| compound | space group | case | theory | remark | result | experimental value |
|---|---|---|---|---|---|---|
| Ag<sub>3</sub>Pt<sub>5</sub> | Amm2, orthorhombic | - | vdW-DF-cx | - | DOS within ~0.4 eV of E<sub>F</sub> 0.768 states/eV per atom | - |
| AlCu | P2<sub>1</sub>/m, monoclinic | (010) slab, film 11.9 angstroms in thickness | r2SCAN meta-GGA | - | DOS within ~0.2 eV of E<sub>F</sub> 0.289 states/eV per atom | - |
| BaFe<sub>2</sub>H<sub>6</sub> | P6/mmm, hexagonal | (10-11) slab, film 12.3 angstroms in thickness | HISS | - | net magnetic moment μ 0.62 Bohr magnetons per atom | - |
| CMo<sub>2</sub>Si | P-6m2, hexagonal | (11-20) slab, film 7.4 angstroms in thickness | r2SCAN meta-GGA | - | DOS within ~0.2 eV of E<sub>F</sub> 0.536 states/eV per atom | - |
| AgMo<sub>9</sub>Pt<sub>2</sub> | P2/m, monoclinic | V<sub>Pt</sub><sup>×</sup> defect, 24-atom supercell, elemental reference states | PET-OMat-S (machine-learned potential) | - | formation energy E<sub>f</sub> 3.67 eV | - |
| Cd<sub>2</sub>Hg<sub>2</sub>S<sub>7</sub>SeZn<sub>4</sub> | Pm, monoclinic | - | DFT (PBEsol) | - | ρ<sub>calc</sub> 5.499 g/cm3; mean distance to the closest neighbouring atom 2.379 Å; a-axis lattice constant 6.890 Å; b lattice parameter 3.978 Å; lattice constant c 13.32 Å; angle β between the conventional lattice vectors a and c 99.95 degrees | - |
| CaFeOSe | P21 | neutral Se vacancy, 32-atom cell | revTPSS | doubtful | calculated widest gap in the density of states around E<sub>F</sub> 0.297 eV; calculated gap between the highest occupied and lowest unoccupied levels 0.297 eV | undoped CaFeOSe (orthorhombic layered, corner-shared FeSe2O2 tetrahedra, Pnma): band gap = 1.83 eV (single crystal, 300 K, single-crystal optical absorption) |
| Ba<sub>2</sub>CuFO<sub>2</sub> | R-3m, rhombohedral | Ni<sub>Cu</sub> defect, 1 of 7 replaced | r²SCAN+rVV10 | - | net spin magnetic moment per cell 1 Bohr magnetons; largest local magnetic moment (spin contribution) 0.826 Bohr magnetons | - |